Calculated properties

At the DFT (PBEsol) level, KCdSbCl6 in P312, no. 149 ((0001) plane strained biaxially by -3%) shows a volume of 30.2 Å³/atom.
At the DFT (PBEsol) level, AlIn2As3 in P6322, no. 182 shows a volume of 21.4 Å³/atom.
At the DFT (r2SCAN) level, CdAt2 in I-42d shows a volume of 46.5 Å³/atom.
According to r2SCAN+SOC, HfIn3 in Fmmm has a volume of 22.0 Å³/atom.
At the BEEF-vdW level, Zr2S3Te in Pm shows a volume of 27.1 Å³/atom.
In the lab, GeO2 (P42/mnm) shows a volume of 9.26 Å³/atom (diffraction). At the DFT (PBEsol) level, alpha-cristobalite GeO2 in P41212 shows a volume of 14.9 Å³/atom.
According to DFT-LDA, Ge3In2S6 in R3m, no. 160 (remark: doubtful: it relaxed to a cell whose proportions differ from the given one's by over 8%) has a volume of 20.0 Å³/atom.
According to DFT (PBEsol), Na2MoO2S2 in C2/c has a volume of 19.8 Å³/atom.
According to GFN1-xTB (tight binding), cadmium gallium oxide in P-42m, no. 111 has a volume of 14.9 Å³/atom.
According to r2SCAN+D3(BJ), Ag2ZrCl6 in R-3 (-1% biaxial strain in the (0001) plane) has a volume of 24.1 Å³/atom.
According to SevenNet-0 (machine-learned potential), ZrCo3Al2 in P4/mmm, no. 123 has a volume of 13.3 Å³/atom.
At the MACE-MPA-0 (machine-learned potential) level, Zr2VAuN in P4/mmm shows a volume of 15.8 Å³/atom.
At the revTPSS level, MgAs2 in I4122, no. 98 (at 3 GPa) shows a volume of 22.5 Å³/atom.
At the DFT (PBEsol) level, La4Ga2Sn3Ge3 in C2, no. 5 shows a volume of 25.4 Å³/atom.
At the DFT (PBEsol) level, LiBiS2 in R-3m, no. 166 ((0001) plane strained biaxially by +0.75%) shows a volume of 21.0 Å³/atom.
According to PET-OMAD-S (machine-learned potential), beryllium peroxide in Pa-3, no. 205 ((001) plane strained biaxially by +1%) has a volume of 6.6 Å³/atom.